| Crystal | Symmetry | Case | Theory | Remark | Result | experiment |
|---|---|---|---|---|---|---|
| In2SbAlAs4 | P3m1 | - | PET-OMat-S (machine-learned potential) | - | bulk modulus B0 44 GPa | - |
| NiRu | P4/mmm | - | DFT (PBEsol) | - | ρλ perpendicular to the c-axis 4.307 10⁻¹⁶ Ω m²; c-axis resistivity–mean free path product 4.419 10⁻¹⁶ Ω m² | - |
| ZrSi4C3Ge2 | R3m | at 3 GPa | DFT-LDA | - | cell volume per atom 13.4 Å³/atom | - |
| Sc4YN5 | C2/m | (001)-plane biaxial strain: +1% | r2SCAN meta-GGA | - | maximum distance from N to its first-shell neighbors 2.377 Å; perpendicular strain ε⊥ along the (001) normal -0.485 % | - |
| CsCl-type cesium auride | Pm-3m | - | PBE+D4 | without LO-TO splitting | top zone-centre optical mode 57 cm⁻¹ | - |
| B3 zinc oxide | - | (111)-plane biaxial strain: +3% | DFT (PBEsol) | - | average electron effective mass 0.10 m_0 | unstrained ZnO (wurtzite, P63mc): electron mass 0.27 m_e |
| 6H-cadmium iodide | P3m1 | - | PBE+D3 | - | computed min. direct gap 2.507 eV | CdI2 (P63mc): smallest direct gap 3.8 eV (at an unstated temperature, by optical reflectivity, on a single crystal) |
| stage-2 lithiated graphite (LiC12) | - | +2.4% strain applied along the [1-100] axis | r2SCAN meta-GGA | - | DOS near EF (about ±0.4 eV) 0.124 states/eV per atom | - |
| Ti3PdGe2Si2 | Pm | - | DFT (PBEsol) | - | mean distance d_avg of the 10 nearest atoms from the Ti site 2.778 Å | - |
| HgNi2Se3 | P-3m1 | - | optB86b-vdW | doubtful: it includes the strain energy of another functional's geometry | formation energy from the elements -0.29 eV/atom | - |
| BaCrSb2 | I4/mmm | at 3 GPa | WC | - | net spin moment 0.00 Bohr magnetons per atom | - |
| SnGe2Si7 | R3m | +2.25% biaxial strain in the (0001) plane, other dimensions held | DFT (PBE) | doubtful: the gap is so narrow that the bands may be crossed or inverted | computed min. direct gap 0.123 eV | - |
| Ni5Cu3Al4 | P3m1 | at 10 GPa | DFT (PBEsol) | - | volume change -5.029 % | - |
| Al3Zr3C5 | P63/mmc | - | DFT (PBE) | - | computed VBM–CBM gap 0.00 eV | band gap 0 eV (metallic, no gap) |
| Fe3Sb | Pm-3m | - | DFT (PBE) | - | cell volume per atom 14.1 Å³/atom | - |
| SrPtIn2 | Cmcm | +4.5% shear strain between [001] and [100] | PET-MAD-S 1.6 (machine-learned potential) | - | E_strained − E_unstrained 8.259 meV atom⁻¹; shear stress τ 2.382 GPa | - |
| SnGeSi2O8 | Pmmm | - | SevenNet-0 (machine-learned potential) | - | formation energy from the elements -2.00 eV/atom | - |
| CdMg3N | Pm-3m | - | DFT (PBE) | - | DOS near EF (about ±0.2 eV) 0.329 states/eV per atom; Drude plasma energy ħω_p averaged over directions 4.368 eV; orientation-averaged ρλ product 17.74 10⁻¹⁶ Ω m² | - |
| C | - | sheet, -1.2% biaxial strain in its plane | GFN1-xTB (tight binding) | - | lowest zone-center optical phonon frequency (negative if imaginary) 750.8 cm⁻¹ | - |
| Zn2Ta | Fd-3m | in the MgZn2 lattice | DFT (PBEsol) | without LO-TO splitting | top zone-centre optical mode 287 cm⁻¹ | - |
| ordered W0.5Mo0.5Ni | Pmm2 | (100)-plane biaxial strain: +1.6% | PET-OMat-S (machine-learned potential) | - | E_strained − E_unstrained 8.240 meV atom⁻¹; average in-plane normal stress (+ tensile, − compressive) 6.358 GPa | - |
| Si4CSn3 | Pm | at 1 GPa | DFT (PBEsol) | - | computed VBM–CBM gap 0.00 eV | - |
| CdZnO2 | P-6m2 | - | MACE-MPA-0 (machine-learned potential) | - | elastic stiffness constant C44 43.25 GPa | - |
| GaIn2P3 | Imm2 | - | PET-MAD-S 1.6 (machine-learned potential) | - | elastic Debye temperature θD 326.4 K | - |